| Formula | Symmetry | System | expt. | Theory | Remark | Result |
|---|---|---|---|---|---|---|
| ordered Mg0.25Cd0.75Te | I-42m | - | - | hybrid DFT (HSE06) | - | computed largest gap near E_F 1.938 eV; computed energy gap between occupied and unoccupied states 1.938 eV |
| MgH4O2I2 | C2/m | Te-on-I substitution, substituted fraction x = 1/6 | - | DD-r²SCANH | doubtful | computed largest gap near E_F 2.971 eV |
| SiN2 | Pa-3 | Ru substituting for Si, 25% Ru | - | r²SCAN+SOC | doubtful: the moment doesn't fit the electron count, so bands are partly filled on this k-mesh | computed largest gap near E_F 2.104 eV; computed energy gap between occupied and unoccupied states 0.000 eV |
| LuVO4 | Cmcm | - | LuVO4 (I41/amd): band gap = 3.76 eV (optical absorption) | HISS | - | computed largest gap near E_F 5.591 eV; computed energy gap between occupied and unoccupied states 5.591 eV |
| LaYO3 | P-6m2 | - | - | hybrid DFT (HSE06) | - | computed largest gap near E_F 3.154 eV; computed energy gap between occupied and unoccupied states 3.154 eV |
| YScAlN3 | P3m1 | Si substituting for Al (site 1 of 2), 1 in 8 | - | hybrid DFT (HSE06) | doubtful: the k-mesh, or the interpolation on it, may be too coarse | computed largest gap near E_F 0.908 eV |
| Bi5SbTe9 | P3m1 | neutral Te-site vacancy (site 5 of 9), calculated in a cell of 45 atoms | - | HSE06+D3(BJ) | - | computed largest gap near E_F 0.669 eV; computed energy gap between occupied and unoccupied states 0.669 eV |
| Ba2Cd2As3 | C2/m | neutral As-site vacancy (7-fold site), calculated in a cell of 42 atoms | - | hybrid DFT (HSE06) | - | computed largest gap near E_F 0.482 eV; largest local spin magnetic moment μ_spin 0.044 μB |
| ZrTi2SnS8 | P2/m | neutral Sn-on-Ti antisite (site 2 of 2), calculated in a cell of 24 atoms | - | HSE06+D3(BJ) | - | computed largest gap near E_F 0.489 eV; computed energy gap between occupied and unoccupied states 0.489 eV |
| NaLa2FeO6 | R-3 | neutral Fe-on-La antisite, calculated in a cell of 30 atoms | - | hybrid DFT (HSE06) | - | computed largest gap near E_F 2.654 eV; computed energy gap between occupied and unoccupied states 2.654 eV; cell spin magnetic moment 14 μB; largest local spin magnetic moment μ_spin 4.129 μB |
| Cs2AuH5 | I4mm | - | - | DFT (PBEsol) | - | computed largest gap near E_F 1.486 eV; computed energy gap between occupied and unoccupied states 1.281 eV |
| In6GaSb7 | P1 | neutral O interstitial, calculated in a cell of 28 atoms | - | PBE0 | - | computed largest gap near E_F 1.120 eV; computed energy gap between occupied and unoccupied states 1.120 eV |
| Li4MoO5 | P-1 | - | - | DD-PBE0 | - | computed largest gap near E_F 4.961 eV; computed energy gap between occupied and unoccupied states 4.961 eV |
| InGa2P3 | C2 | neutral In-on-Ga antisite (site 2 of 2), calculated in a cell of 36 atoms | - | evGW0@r²SCAN | doubtful: the k-mesh, or the interpolation on it, may be too coarse | computed largest gap near E_F 1.941 eV; computed energy gap between occupied and unoccupied states 1.941 eV |
| Cd4Zn2S5Te | Cm | neutral Te-on-Cd antisite (site 3 of 4), calculated in a cell of 24 atoms | - | r²SCANh | - | computed largest gap near E_F 1.240 eV; computed energy gap between occupied and unoccupied states 1.240 eV |
| ordered Sc0.125Ga0.625Al0.25N | Cm | Fe-on-Ga substitution (site 5 of 5), substituted fraction x = 1/10 | - | hybrid DFT (HSE06) | - | computed largest gap near E_F 3.140 eV; computed energy gap between occupied and unoccupied states 3.140 eV; cell spin magnetic moment 5 μB; largest local spin magnetic moment μ_spin 3.907 μB |
| Sr2SnO4 | Cmce | Rh-on-Sn substitution, substituted fraction x = 1/4 | undoped Sr2SnO4 (Cmce): optical gap = 4.6 eV (roughly, at an unstated temperature, by optical absorption) | DFT (r2SCAN) | doubtful | computed largest gap near E_F 1.710 eV |
| CuHg2InS4 | Pmn2_1 | Ge-on-In substitution, substituted fraction x = 1/4 | - | hybrid DFT (HSE06) | - | computed largest gap near E_F 0.527 eV; computed energy gap between occupied and unoccupied states 0.000 eV |
| La3MnGaSe7 | P6_3 | neutral Se-site vacancy (site 2 of 3), calculated in a cell of 24 atoms | - | DFT (PBEsol) | not the ground state | computed largest gap near E_F 0.279 eV; computed energy gap between occupied and unoccupied states 0.279 eV |
| Ba3Ti2PbO9 | Amm2 | - | - | hybrid DFT (HSE06) | - | computed largest gap near E_F 1.721 eV; computed energy gap between occupied and unoccupied states 1.721 eV |
| Cd5ZnSeTe5 | Cm | - | - | PBE0 | - | computed largest gap near E_F 2.026 eV; computed energy gap between occupied and unoccupied states 2.026 eV |
| cubic spinel CdIn2O4 | - | - | - | DD-RSH-CAM | - | computed largest gap near E_F 3.637 eV; computed energy gap between occupied and unoccupied states 3.637 eV |
| Y2ScN3 | Immm | Se substituting for N (site 2 of 2), 16.7% Se | - | hybrid DFT (HSE06) | - | computed largest gap near E_F 1.073 eV; computed energy gap between occupied and unoccupied states 0.000 eV |
| ilmenite NiTiO3 | - | Al-on-Ti substitution, substituted fraction x = 1/8 | - | AM05 | not the ground state; doubtful: the moment doesn't fit the electron count, so bands are partly filled on this k-mesh | computed largest gap near E_F 0.623 eV; computed energy gap between occupied and unoccupied states 0.000 eV |
| La2ScAlO6 | R3 | - | - | GW (G₀W₀@HSE06) | - | computed largest gap near E_F 6.159 eV; computed energy gap between occupied and unoccupied states 6.159 eV |
| Al2B4N5P | P1 | - | - | CAM-B3LYP | - | computed largest gap near E_F 5.737 eV; computed energy gap between occupied and unoccupied states 5.737 eV |
| BaMgLa2O5 | Immm | K-on-Ba substitution, substituted fraction x = 1/5 | - | DFT (PBEsol) | doubtful: it relaxed to a cell whose proportions differ from the given one's by over 8% | computed largest gap near E_F 2.966 eV; computed energy gap between occupied and unoccupied states 0.000 eV |
| CuAu-ordered CuInS2 | - | - | CuInS2 (I-42d): band gap = 1.5 eV (optical absorption and thermoreflectance) | CAM-B3LYP | - | computed largest gap near E_F 3.920 eV; computed energy gap between occupied and unoccupied states 3.920 eV |
| Sr2MnWO6 | P2_1/c | - | ordered moment = 4.54 μB (for Mn, 2.4 K, neutron powder diffraction) | hybrid DFT (HSE06) | not the ground state | computed largest gap near E_F 2.307 eV; computed energy gap between occupied and unoccupied states 2.307 eV; largest local spin magnetic moment μ_spin 4.382 μB |
| Sn2HfSiO6 | R3 | neutral Hf-site vacancy, calculated in a cell of 40 atoms | - | TASK | doubtful: the moment doesn't fit the electron count, so bands are partly filled on this k-mesh | computed largest gap near E_F 3.409 eV; computed energy gap between occupied and unoccupied states 0.000 eV |
| La2NbO5 | I4/m | neutral F interstitial, calculated in a cell of 32 atoms | - | DFT-LDA | doubtful | computed largest gap near E_F 0.982 eV |
| ordered Mg0.25Zn0.75Se0.25Te0.75 | Pmm2 | neutral Te-site vacancy (next to 4 Zn), calculated in a cell of 32 atoms | - | PBEsol0 | - | computed largest gap near E_F 2.843 eV; computed energy gap between occupied and unoccupied states 2.843 eV |